First-principles data

Within HSE06 hybrid DFT, tetragonal RhPt<sub>2</sub>Al<sub>3</sub>(110) in P4/mmm (t<sub>film</sub> = 10.3 Å) is found to have a theoretical band gap E<sub>g</sub> of 0.00 eV.
The (001) surface of FeCoNi in Pnma (14.9 Å film) was studied in HISS (remark: doubtful: it includes the strain energy of another functional's geometry), where its surface formation energy equals 1.53 J/m^2.
Within BEEF-vdW, monoclinic Fe<sub>2</sub>Co<sub>8</sub>Ni<sub>5</sub>Pd in Cm (remark: doubtful: it includes the strain energy of another functional's geometry) is found to have a formation enthalpy of 0.03 eV/atom.
Al<sub>Ge</sub> in monoclinic CdGePAs in C2 (1-in-10 replacement) was studied in DFT-LDA (remark: doubtful: it includes the strain energy of another functional's geometry), where its substitution energy E<sub>sub</sub> equals -0.48 eV.
hexagonal Hf<sub>3</sub>Co<sub>2</sub>Cu<sub>3</sub> in P-62m was studied in HSE06 hybrid DFT, where its theoretical band gap E<sub>g</sub> equals 0.00 eV.
rhombohedral Y<sub>8</sub>GaP<sub>3</sub>Se<sub>4</sub> in R-3m was studied in r2SCAN meta-GGA, where its lattice parameter a equals 8.115 Å and its c lattice constant equals 20.12 Å.
Sb<sub>Ir</sub> in post-perovskite CaIrO<sub>3</sub> (1-in-6 replacement) was studied in GGA-PBEsol, where its substitution energy E<sub>sub</sub> equals -2.06 eV.
The (11-20) surface of LiGeBiTe3 in P3m1 (6.4 Å film) was studied in vdW-DF3-opt2, where its ionization energy equals 5.00 eV.
HfTaS2Se2 in C2/m was studied in PET-MAD-S 1.6 (machine-learned potential) (remark: doubtful: it includes the strain energy of another functional's geometry), where its formation enthalpy equals -1.33 eV/atom.
tetragonal Cs<sub>2</sub>CuAuCl<sub>6</sub>(100) in I4/mmm (t<sub>film</sub> = 3.6 Å) was studied in MACE-MPA-0 (machine-learned potential), where its surface formation energy equals 0.13 J/m^2.
Within HSE06 hybrid DFT, Ag<sub>Cd</sub> in monoclinic ordered Cd<sub>0.2</sub>Zn<sub>0.8</sub>Se<sub>0.2</sub>Te<sub>0.8</sub> in Cm (1-in-5 replacement) is found to have a theoretical widest DOS gap near the Fermi level E<sub>F</sub> of 1.916 eV and a theoretical energy separation between the highest filled and lowest empty states of 0.000 eV.
Within MACE-MPA-0 (machine-learned potential), tetragonal BaMgBi<sub>2</sub>(100) in P4/nmm (t<sub>film</sub> = 7.0 Å) is found to have a surface formation energy of 0.51 J/m^2.
A neutral Ta self-interstitial (Ta<sub>i</sub>) in Ta<sub>2</sub>Hf<sub>2</sub>SSe<sub>7</sub> in P3m1 (36 atoms/cell) was studied in HISS, where its density of states N(E) averaged over approximately E<sub>F</sub> ± 0.4 eV equals 0.396 states/eV per atom.
Ta<sub>W</sub> (next to 6 Te) in trigonal ordered WS<sub>0.5</sub>Te<sub>1.5</sub> in P-3m1 (1-in-12 replacement) was studied in r²SCAN+rVV10, where its lattice parameter a equals 3.449 Å, its c lattice constant equals 27.62 Å, its mean distance between the dopant and its 6 nearest neighbours equals 2.746 Å and its atomic volume change ΔΩ/Ω<sub>0</sub> equals 0.474 %.
C15 NbCr<sub>2</sub> was studied in r2SCAN meta-GGA, where its lattice parameter a equals 6.914 Å, its theoretical density equals 7.915 g cm⁻³, its ⟨d<sub>NN</sub>⟩ equals 2.585 Å and its average distance d<sub>avg</sub> from Cr to the 6 nearest atoms equals 2.444 Å. Experimentally, it has a = 6.99 Å and a density of 7.7 g/cm³.
Within HSE06+D3(BJ), Sc<sub>Bi</sub> (6-fold site) in laitakarite (Bi<sub>4</sub>Se<sub>3</sub>) in R-3m (1-in-16 replacement) is found to have a theoretical energy separation between the highest filled and lowest empty states of 0.131 eV.
Within r2SCAN meta-GGA, a neutral H interstitial in La2Rh3Zn in R-3m (24-atom cell, from the pure elements) is found to have a defect formation enthalpy ΔH<sub>f</sub> of -0.19 eV.
tetragonal ScAsS<sub>4</sub> in I-4 was studied in DFT-LDA (remark: doubtful: it relaxed to a cell whose proportions differ from the given one's by over 8%), where its V/N equals 21.5 Å^3/atom.
Within GGA-PBEsol, monoclinic EuGa in C2/m is found to have a total magnetic moment per atom of 3.47 μB per atom.
Within r²SCAN+rVV10, monoclinic K<sub>2</sub>CaSn<sub>2</sub>S<sub>4</sub> in C2/m is found to have a harmonic average of the effective mass of holes over crystal directions of 0.775 m_e.
rhombohedral Pt<sub>2</sub>S<sub>3</sub> in R-3m was studied in r²SCAN+rVV10+SOC, where its density of states N(E) averaged over approximately E<sub>F</sub> ± 0.4 eV equals 0.244 states/eV per atom.
Within r2SCAN meta-GGA, Ga<sub>Ge</sub> in triclinic K<sub>3</sub>H<sub>2</sub>GeNO<sub>3</sub> in P-1 (1-in-4 replacement) is found to have a theoretical widest DOS gap near the Fermi level E<sub>F</sub> of 3.056 eV and a theoretical energy separation between the highest filled and lowest empty states of 0.733 eV.
Within rMGGAC, the (100) surface of NiAu2CuSn2 in Immm (7.9 Å film) (remark: doubtful) is found to have a density of states N(E) averaged over approximately E<sub>F</sub> ± 0.2 eV of 0.360 states/eV per atom.
Within HSEsol, a (0001) thin film of NbCo<sub>3</sub> (approximately 14 Å thick, with Cu on the outermost Co sites) is found to have a total magnetic moment per atom of 0.27 μB per atom.